According to r2SCAN, ZrBeSi (P-6m2) has a density of 4.88 g/cm³, an energy above competing phases of -104 meV/atom, a cohesive energy of 5.50 eV/atom and a states at Fermi level of 0.10 per eV per atom. Experimentally, ZrBeSi (filled NiAs type, P63/mmc) has a density of 4.95 g/cm³ (X-ray diffraction).
At the r2SCAN level, cubic O2Ti (Fd-3m, no. 227) shows a density of 3.63 g/cm³ and a cohesive energy of 6.57 eV/atom. Experimentally, O2Ti (phase not stated) has a density of 4.26 g/cm³ (theoretical density) and a cohesive energy of 6.62 eV per atom.
According to PBE, triclinic B4O12Si3 (P1, no. 1) has a volume of 27.6 Å³/atom.
According to HSE06, orthorhombic As2Rb2Sn (Ibam, no. 72) has a calculated least direct gap of 1.87 eV.
According to r2SCAN, monoclinic CoFe2Se4 (C2/m, no. 12) has a volume of 19.5 Å³/atom.
According to HSEsol, orthorhombic NbS4 (Ibam, no. 72) has a magnetic moment of 0.00 μB/atom.
At the r2SCANh level, Li2MoO4 (I-4) shows a volume of 13.2 Å³/atom. As measured, Li2MoO4 (R-3) has a volume of 13.49 Å³/atom (150 K, diffraction).
According to r2SCAN, Mn3Co4 (R-3) has a formation energy of -0.13 eV/atom.
According to HSE06, monoclinic SeTe8 (C2, no. 5) has a calculated band gap of 0.70 eV.
According to r2SCAN, orthorhombic Ac2Cu2O5 (Pbam, no. 55) has a largest atomic moment of 0.50 μB, a magnetisation of 0.00 T and a lead of parallel spins over the best other order of -87 meV per magnetic atom.
At the HSE06 level, monoclinic NbO5PbTl3 (Cm, no. 8) shows a calculated least direct gap of 2.66 eV.
At the HSE06 level, tetragonal Ca3MgSe4 (I4/mmm, no. 139) shows a calculated band gap of 3.16 eV.
According to r2SCAN, orthorhombic Nb2O6Pu (Pmc21, no. 26) has a density of 7.15 g/cm³, an energy above competing phases of 42 meV/atom, a cohesive energy of 6.75 eV/atom and a states at Fermi level of 0.41 per eV per atom.
At the PBE level, rhombohedral Al2B2Li (R-3m, no. 166) shows a magnetic moment of 0.00 μB/atom.
According to r2SCAN, rhombohedral Fe3MnSi (R3m, no. 160) has a formation energy of -0.12 eV/atom.
According to r2SCAN, hexagonal Al3CuNi2Sc3 (P-6, no. 174) has a formation energy of -0.60 eV/atom.
According to G0W0@r2SCAN, β-H3RbSi has a calculated excess of the least direct gap over the band gap by G0W0, before the exciton of 0.28 eV.
At the r2SCAN level, BaHf(BO3)2 (R-3) shows a calculated band gap of 5.42 eV.
According to r2SCAN+rVV10, trigonal N2SrZn2 (P-3m1, no. 164) has a formation energy of -0.49 eV/atom.
At the r2SCAN+rVV10 level, triclinic ordered ReSe1.5S0.5 (P-1, no. 2) shows a density of 8.70 g/cm³, an energy above competing phases of 10 meV/atom and a cohesive energy of 5.04 eV/atom.
According to PBE, cubic LaO3Ti has a volume of 12.4 Å³/atom. In experiments on it, the volume is 12.05 Å³/atom (diffraction).
At the r2SCAN level, orthorhombic NaO4Rb4Tl (P21212, no. 18) shows a formation energy of -1.23 eV/atom.
At the r2SCAN level, orthorhombic CuNa4O4 (Cmcm, no. 63) shows a density of 2.94 g/cm³ and a cohesive energy of 3.27 eV/atom.
At the r2SCAN level, cubic BSc3Sn (Pm-3m, no. 221) shows a volume of 20.1 Å³/atom. As measured, BSc3Sn (Pm-3m) has a volume of 19.10 Å³/atom (diffraction).
According to PBE, orthorhombic C2Cr4Pr3Si6 (Cmmm, no. 65) has a volume of 15.7 Å³/atom.
According to r2SCAN, fluorite-type CoSi2 (Fm-3m, no. 225) has a magnetic moment of 0.00 μB/atom.
At the r2SCAN level, tetragonal FGdSe (P4/nmm, no. 129) shows a shear modulus of 51 GPa and a Young's modulus of 130 GPa.
According to PBE, tetragonal AlLi3N2 (I-42d, no. 122) has a shear modulus of 93 GPa and a Young's modulus of 214 GPa.
At the r2SCAN level, LiPt2Si (I4/mmm) (no spin) shows a formation energy of -0.77 eV/atom.
At the PBE level, hexagonal Ge2Y (P6/mmm, no. 191) shows a volume of 22.0 Å³/atom.
According to r2SCAN+U, CoMnO3(OH) (Pc) has a density of 5.34 g/cm³ and an energy above competing phases of 44 meV/atom.
At the r2SCAN+U level, rhombohedral CrCsF6 (R-3m, no. 166) shows a calculated least direct gap of 0.90 eV.